DFT results

RbOsF₆ (#148) | r2SCAN+SOC | largest local magnetic moment (spin contribution): 2.215 μB | maximum magnitude of the site-projected orbital moment: 0.099 μB
Cd₂MnS₃ (#186) | SOGGA (remark: not the ground state) | largest local magnetic moment (spin contribution): 4.285 μB
CrCdAlF₆ (#149), lattice fixed to that of CrCdInF₆ | DFT-PBEsol | largest local magnetic moment (spin contribution): 2.716 μB
CoHgC4N4Se3S (P1), on the lattice of CdHgC4N4Se3S | DFT-HSE06 | largest local magnetic moment (spin contribution): 2.669 μB
MnHgCl2 (C2/m), +2.4% biaxial strain in the (010) plane, other dimensions held | TASK | largest local magnetic moment (spin contribution): 4.609 μB
ZrVO4 (Pc) | r2SCAN+rVV10 | largest local magnetic moment (spin contribution): 0.840 μB
Rb₂MnI₄ (#139) | M06-SX | largest local magnetic moment (spin contribution): 4.574 μB
Pb₂CrSbO₆ (#12) | LDA+U | largest local magnetic moment (spin contribution): 2.788 μB
AuCrO₂ (#166) | DFT-PBEsol (remark: not the ground state) | largest local magnetic moment (spin contribution): 2.522 μB
orthorhombic CuGeO3 (Pmma), -0.5% uniaxial strain along [010] | rVV10 (remark: not the ground state) | largest local magnetic moment (spin contribution): 0.646 μB | strain energy per atom: 0.264 meV per atom | axial stress under uniaxial loading (tensile positive): -1.369 GPa
monoclinic nickel(II) tungstate, under biaxial strain of +2% in the (001) plane, other dimensions fixed | PBEsol+U (remark: not the ground state) | largest local magnetic moment (spin contribution): 1.784 μB [experiment: NiWO4 (P2/c): ordered moment = 2.25 μB (for Ni, by neutron diffraction, on a single crystal)]
MgCo3Mn6O16 (P3m1) | BEEF-vdW (remark: not the ground state) | largest local magnetic moment (spin contribution): 2.715 μB | formation energy referenced to the P63mc phases of Mg₂Mn₃O₈ and Co₂Mn₃O₈: -2.652 meV per atom
LiFeF4 (Cmmm) | r2SCANh | largest local magnetic moment (spin contribution): 4.191 μB
Zn₅NiO₆ (#12), [100], [010] shear strain component = +3% | M08-HX | largest local magnetic moment (spin contribution): 1.774 μB
ScFeO3 (R-3c) | DFT-r2SCAN | largest local magnetic moment (spin contribution): 4.077 μB [experiment: ScFeO3 (R3c): ordered moment = 3.71 μB (for Fe, 5 K, neutron powder diffraction)]
EuIn₂O₄I (#123) | DFT-HSE06 | largest local magnetic moment (spin contribution): 6.001 μB
NiZrF6 (Fm-3m), +1.5% biaxial strain in the (001) plane, other dimensions held | DFT-HSE06 | largest local magnetic moment (spin contribution): 1.827 μB | strain energy per atom: 5.022 meV per atom | ⟨σ_∥⟩ (tension positive): 3.161 GPa
Na₂MnSnS₄ (#82) | HSE12 | largest local magnetic moment (spin contribution): 4.431 μB
GdOCl (P4/nmm) | PBEsol+SOC | largest local magnetic moment (spin contribution): 6.720 μB | maximum magnitude of the site-projected orbital moment: 0.017 μB
SrCu₃O₄ (#65) | DFT-HSE06 (remark: doubtful) | largest local magnetic moment (spin contribution): 0.651 μB
VTlF3 (Pm-3m) | PBEsol+U | largest local magnetic moment (spin contribution): 2.465 μB | shear modulus (VRH average): 29.23 GPa | VRH Young's modulus: 78.26 GPa | maximum zone-centre vibrational frequency of the computational cell: 507.5 1/cm | Poisson's ratio (Hill): 0.339 | polycrystalline longitudinal sound velocity: 4.105 km s⁻¹
Fr₂MoOI₅ (#107) | HLE17 (remark: not the ground state) | largest local magnetic moment (spin contribution): 1.001 μB
NaIrF₆ (#166) | LAK | largest local magnetic moment (spin contribution): 1.389 μB
BiCrO₃ (bismuth chromite) (#161) | DFT-PBEsol | largest local magnetic moment (spin contribution): 2.363 μB [experiment: BiCrO3 (C2/c): ordered moment = 2.55 μB (for Cr, by neutron diffraction)]
CuMn₂InTe₄ (#121) | TASK | largest local magnetic moment (spin contribution): 4.439 μB
Mn₃Al (#225) | DFT-HSE06 (remark: not the ground state; doubtful) | largest local magnetic moment (spin contribution): 3.787 μB
CoZrF6 (R-3) | PBEsol+U (remark: doubtful: the run may have ended in a false, metastable or unconverged electronic or spin state) | largest local magnetic moment (spin contribution): 2.809 μB
CaTiF₅ (#15) | HLE17 | largest local magnetic moment (spin contribution): 0.952 μB
MnWO4 (P-1), on the lattice of CuWO4 | BEEF-vdW | largest local magnetic moment (spin contribution): 4.372 μB [experiment: unstrained MnWO4 (P2/c): ordered moment = 4.42 μB (for Mn)]
MgVI₃Br (#12) | vdW-DF-cx | largest local magnetic moment (spin contribution): 2.619 μB
CeCuOTe (#129) | DFT-r2SCAN | largest local magnetic moment (spin contribution): 0.921 μB
Sr2IrNiO6 (Fm-3m) | rev-vdW-DF2+SOC | largest local magnetic moment (spin contribution): 0.002 μB